| Formula | Symmetry | System | Functional | Remark | Result | expt. |
|---|---|---|---|---|---|---|
| Zn2GeSiP4 | I-42m | - | DFT-r2SCAN | - | mean electron mass 0.20 m_e | - |
| InSiP | R3m | - | PET-OMAD-S (machine-learned potential) | without LO-TO splitting | top optical phonon 454 cm-1 | - |
| Cd5HgSe4Te2 | P3m1 | - | DFT-r2SCAN | - | lattice constant a 4.444 Å; lattice constant c 21.77 Å; density 5.948 g/cm³; mean distance to the nearest neighbour 2.687 Å; shortest distance from Cd to its first shell of neighbours 2.655 Å; longest distance from Cd to its first shell of neighbours 2.839 Å | - |
| Ga2TeS | P63mc | - | r2SCAN+D4 | - | mean electron mass 0.21 m_e | - |
| Nb5TiCN5 | P3m1 | - | DFT-PBEsol | - | bulk modulus 316 GPa | - |
| Sr2Sc2O2S3 | C2/m | - | optB86b-vdW | doubtful: it includes the strain energy of another functional's geometry | energy of formation -2.72 eV/atom | - |
| Ti2Ru3Al | P4/mmm | - | optB88-vdW | - | density of states within about 0.2 eV of the Fermi level 0.408 states/eV per atom | - |
| chalcopyrite CuBS2 | - | - | DSH | - | calculated band gap 3.07 eV | optical gap 3.61 eV (at an unstated temperature, by diffuse reflectance, on a powder) |
| wurtzite MnO | P63mc | - | HISS | not the ground state | volume 13.6 Å³/atom | volume 13.26 Å³/atom (diffraction) |
| Ba4Si3O10 | I4/mmm | - | MACE-MPA-0 (machine-learned potential) | - | lowest optical phonon at the zone centre (negative if imaginary) -270.0 cm⁻¹ | - |
| YScAlN3 | P3m1 | -2% axial strain in the [0001] direction | LAK | - | hole mass (harmonic mean over directions) 0.449 m_e; energy relative to the unstrained cell 5.967 meV/atom; uniaxial stress, positive in tension -8.159 GPa | - |
| VIr2Rh | P4/mmm | - | PET-OMAD-S (machine-learned potential) | - | energy of formation -0.46 eV/atom | - |
| HfTiZnIn | P4mm | - | DFT-HSE06 | - | volume 18.5 Å³/atom | - |
| BaCu2 | P6/mmm | - | HSEsol | - | calculated band gap 0.00 eV | - |
| InAl5As6 | P3m1 | - | LAK | - | calculated band gap 1.73 eV | - |
| AlGe2Sb | I-42d | (001)-plane biaxial strain: -0.8% | DFT-PBEsol | - | calculated band gap 0.18 eV | - |
| Ag2BiGaS4 | I-4 | - | MACE-MPA-0 (machine-learned potential) | doubtful: the cell is unstable against strain in DFT | elastic constant C11 52.00 GPa; elastic constant C12 40.47 GPa; elastic constant C13 40.62 GPa; elastic constant C33 51.48 GPa; elastic constant C44 -5.69 GPa | - |
| Rh2PtNiAl4 | R-3m | strained +3% in shear between [1-100] and [0001] | BEEF-vdW | - | density of states within about 0.2 eV of the Fermi level 0.556 states/eV per atom; energy relative to the unstrained cell 0.513 meV/atom; shear stress 0.453 GPa | - |
| Ni4CuAgAl2 | Cmmm | - | DFT-r2SCAN | - | volume 12.0 Å³/atom | - |
| In3S2 | R-3m | in the Sc3S2 lattice | DFT-PBEsol | - | density of states within about 0.2 eV of the Fermi level 0.328 states/eV per atom | - |
| BeZn3S4 | P-43m | - | DFT-r2SCAN | - | density 3.806 g/cm³; mean distance to the nearest neighbour 2.213 Å; lattice constant a 5.259 Å; mean distance from the Be site to its 4 nearest neighbours 2.146 Å | - |
| tetragonal copper nitroprusside (FeCuC5N6O) | - | (001)-plane biaxial strain: -1.2% | DFT-HSE06 | - | calculated band gap 4.01 eV | - |
| SrLaPt2Ga2 | P-3m1 | - | MACE-MPA-0 (machine-learned potential) | without LO-TO splitting | top optical phonon 166 cm-1 | - |
| Ga5Al2P3Sb4 | R3m | -3% biaxial strain in the (0001) plane | HSE12s+SOC | - | volume 24.0 Å³/atom | - |
| Sr4ZrPb3O12 | P-1 | (010)-plane biaxial strain: -0.8% | HISS | - | calculated smallest direct gap 2.846 eV | - |
| CdZnSeTe | R3m | (10-10)-plane biaxial strain: -0.8% | PBEsol on HSE06 bands + spin-orbit coupling | - | electron mobility at 300 K (mean over directions) 858.5 cm²/(V s); electron mobility at 300 K (in the strained plane, on average) 858.1 cm²/(V s); electron mobility at 300 K (normal to the strained plane) 859.2 cm²/(V s); hole mobility at 300 K (mean over directions) 129.5 cm²/(V s); hole mobility at 300 K (in the strained plane, on average) 123.0 cm²/(V s); hole mobility at 300 K (normal to the strained plane) 142.6 cm²/(V s) | - |
| Be2STe | I-42d | (001)-plane biaxial strain: +1.2% | DFT-PBEsol | - | energy relative to the unstrained cell 2.044 meV/atom; mean in-plane stress, positive in tension 1.514 GPa | - |
| hexagonal GaTe | P63/mmc | -1.2% uniaxial strain along [1-100] | r2SCAN+D3(BJ) | - | volume 30.3 Å³/atom | unstrained GaTe (C2/m): volume 29.94 Å³/atom (diffraction) |
| Sc2InN3 | Immm | - | DFT-r2SCAN | - | volume 11.9 Å³/atom | - |
| CaMg6Sc | P-6m2 | - | r2SCAN-L | - | volume 23.9 Å³/atom | - |
| InGa2Sb3 | C2/m | - | r2SCAN+D4 | - | energy of formation -0.11 eV/atom | - |
| Cu4SnSiS6 | Cm | (001)-plane biaxial strain: -1.2% | DFT-HSE06 | - | volume 18.8 Å³/atom | - |